Simulation summary

As measured, FeSb2 (Pnnm) has a volume of 20.32 Å³/atom (diffraction). At the r2SCAN level, FeSb2 (space group Pnnm) shows a mean atomic volume of 21 A^3/atom. At the r2SCAN+U level, VCaO3 (space group P-1, #2) shows a mean atomic volume of 11 A^3/atom. As measured, CuTe2Br (P21/c) has a volume of 28.44 Å³/atom (diffraction). At the r2SCAN+rVV10 level, CuTe2Br (space group P2_1/c, #14) shows a mean atomic volume of 29 A^3/atom. According to r2SCAN+rVV10, a random alloy of CdSe0.629S0.371 (space group F-43m) has a mean atomic volume of 27 A^3/atom. At the r2SCAN level, Nb4GaC2P (space group P-6m2) shows a mean atomic volume of 14 A^3/atom. According to r2SCAN+rVV10, Ca4GaN (space group Cmcm) has a mean atomic volume of 25 A^3/atom. At the r2SCAN+U+rVV10 level, PdMn3O8 (space group R-3m, #166) shows a mean atomic volume of 11 A^3/atom. According to r2SCAN, Mn3O5 (space group P-1, #2) has a mean atomic volume of 10 A^3/atom. At the r2SCAN level, a random alloy of In0.25Ga0.75N (space group P63mc) shows a mean atomic volume of 12 A^3/atom. According to r2SCAN+rVV10, a random alloy of CuAl0.375Ga0.625Te2 (space group I-42d) has a mean atomic volume of 27 A^3/atom. According to r2SCAN, NbRhSr2O6 (space group R-3, #148) has a mean atomic volume of 12 A^3/atom. According to r2SCAN, a substitutionally disordered alloy of ZnGexSi1−xP2 (x = 0.875) (space group I-42d, #122) has a mean atomic volume of 20 A^3/atom. According to r2SCAN+rVV10, a substitutionally disordered alloy of CuxAg1−xInTe2 (x = 0.5) (space group I-42d, #122) has a mean atomic volume of 32 A^3/atom. According to r2SCAN, GeSi3O8 (space group P3_221, #154) has a mean atomic volume of 13 A^3/atom. According to r2SCAN, a random alloy of Y0.476Mg0.524NiSb (space group F-43m) has a mean atomic volume of 20 A^3/atom. According to r2SCAN, a substitutionally disordered alloy of Hf2Ge0.75Ga0.25 (space group I4/mcm, #140) has a mean atomic volume of 19 A^3/atom. According to r2SCAN+rVV10, VPS4 (space group P-1, #2) has a mean atomic volume of 20 A^3/atom. According to r2SCAN+U, a random alloy of Bi2Fe2Al2O9 (space group Pbam) has a mean atomic volume of 13 A^3/atom. According to r2SCAN+rVV10, a random alloy of Ti0.633Zr0.367S3 (space group P21/m) has a mean atomic volume of 20 A^3/atom. According to r2SCAN+rVV10, AuBO3 (space group P21/c) has a mean atomic volume of 12 A^3/atom. At the r2SCAN level, BiZr2O2 (space group I4/mmm) shows a mean atomic volume of 16 A^3/atom. At the r2SCAN level, a substitutionally disordered alloy of Zr4.333Nb1.667Ni16Ge7 (space group Fm-3m, #225) shows a mean atomic volume of 13 A^3/atom. According to r2SCAN+rVV10, Ca5O6H2 (space group P-3m1, #164) has a mean atomic volume of 13 A^3/atom. At the r2SCAN level, Zr8C5N3 (space group R-3m) shows a mean atomic volume of 13 A^3/atom.